Simulation summary

formula, symmetry, case, method, remark, ionisation energy [eV], measured
As2Te3, C2/m, "sheet, 2 layers", PBE0@PBE, -, 5.25, -
LiMgN, -, "(101) film, about 12 Å thick", rev-vdW-DF2, -, 3.45, -
TeO2, P43212, "(100) surface, 9.6 Å film", PBEsol, -, 5.69, -
HgSiN2, P3m1, "(11-20) surface, 7.8 Å film", r2SCAN, "doubtful: the cells may differ in a second way, such as a distortion that only some of them made, so their differences needn't come from the stated change", 5.97, -
AlGa5P6 (010), #8, t_film = 5.8 Å, PBE, -, 5.52, -
Ga3SeTe2, -, freestanding sheet, PBE+D4, doubtful, 5.01, -
AgBi2S3Br, P21/m, "(010) surface, 8.0 Å film", PBE+D3(BJ), -, 5.24, -
ClF3Sr2 (11-20), #160, t_film = 4.2 Å, PBE0@PBE, -, 8.32, -
As2In3P (100), #5, t_film = 18.9 Å, SCAN, -, 5.11, -
greenockite (CdS), -, "(10-10) slab, t_film = 7.2 Å", PBEsol, -, 5.92, CdS (P63mc): ionisation energy 7.26 eV (photoemission)
Ga6S2SeTe3, -, freestanding sheet, PBE, doubtful, 5.56, -
Al4AsP3 (010), #8, t_film = 5.9 Å, PBE0@PBE, "doubtful: the step to a band edge, which was taken from another method's bands, may not hold here", 6.36, -
W3MoS6Se2, Cm, "sheet, 1 layer", PBE+D3(BJ), doubtful, 5.75, -
BN, -, freestanding sheet, PBE, -, 5.82, -
AgNO2, #44, "freestanding sheet, 1 ML", r2SCAN+D4, -, 6.48, -
AlN, F-43m, "(110) surface, 6.2 Å film", PBEsol, -, 5.75, "AlN (P63mc): ionisation energy 9.5 eV (air-exposed epitaxial film, unchanged after sputter and anneal, synchrotron ARUPS)"
AlAs2In (11-20), #156, t_film = 8.3 Å, HSEsol, -, 5.74, -
orthorhombic AgInS2 (010), -, t_film = 8.2 Å, PW91, -, 5.92, -
rutile O2Ti (100), #136, t_film = 9.2 Å, PBE, -, 7.73, O2Ti (P42/mnm): ionisation energy 8 eV ((110) face)
As3Ga2In (110), #36, t_film = 8.0 Å, PBEsol, -, 5.12, -
rock-salt NSc (110), #225, t_film = 6.3 Å, PBEsol, -, 3.48, -
MgGeN2, P3m1, "(11-20) surface, 9.6 Å film", HSE06@PBE, -, 5.72, -
naumannite (Ag2Se), -, "(100) slab, t_film = 9.0 Å", revPBE, -, 5.34, -
HfO4Zr, -, "(010) slab, film thickness ~10 Å, plane indexed on the ordered lattice, Se replacing the outermost O atoms", LDA, -, 6.64, -